Calculated properties

- tetragonal TaVCu6Zn4 in No. 139, +3.6% shear deformation between [110] and [001]: PET-OMAD-S (machine-learned potential) strain energy per atom 5.042 meV/atom, shear stress 3.533 GPa
- tetragonal Pd5Pt in No. 123: OFR2 calculated electronic band gap 0.00 eV
- trigonal AlBP2 in No. 156: r²SCAN lowest q = 0 optical phonon frequency ν_opt (minus sign if imaginary) 138.5 cm⁻¹, isotropic average of the lattice thermal conductivity tensor at room temperature 57.93 W/m·K, κ_L (⊥ c, 300 K) 58.87 W/m·K, phonon thermal conductivity along the c-axis at room temperature 56.05 W/m·K, orientation-averaged phonon thermal conductivity at room temperature for isotopically pure material 58.74 W/m·K
- tetragonal CaMgTe2 in No. 115: r²SCAN atomic volume 38.8 Å3/atom
- orthorhombic HfMoZrCN2 in No. 63: r2SCAN+SOC formation enthalpy -1.10 eV atom⁻¹
- LiTiPtTl in F-43m: WC calculated smallest direct gap 1.298 eV
- antifluorite Mg2Si, +2% (110) biaxial strain: PBEsol atomic volume 21.7 Å3/atom; vs measured: unstrained Mg2Si (Fm-3m): volume = 21.34 Å³/atom (diffraction)
- tetragonal AgZnPO4 in No. 82, -1.6% (001) biaxial strain: r2SCAN+D3(BJ) strain energy per atom 1.073 meV/atom, mean in-plane stress σ_∥ (positive = tensile) -0.751 GPa
- Cs2PdBr4 in I4/mmm, on the lattice of Rb2PdBr4: SCAN calculated electronic band gap 1.68 eV
- rock-salt CdS in No. 225, under uniaxial strain of -0.5% in the [110] direction: N12 strain energy per atom 0.210 meV/atom, σ_uniaxial (tensile > 0) -0.462 GPa
- orthorhombic KLiCu2Br4 in No. 23, under uniaxial strain of +1% in the [010] direction: HISS calculated electronic band gap 4.06 eV
- rhombohedral SrLi6F8 in No. 148: PBEsol atomic volume 10.6 Å3/atom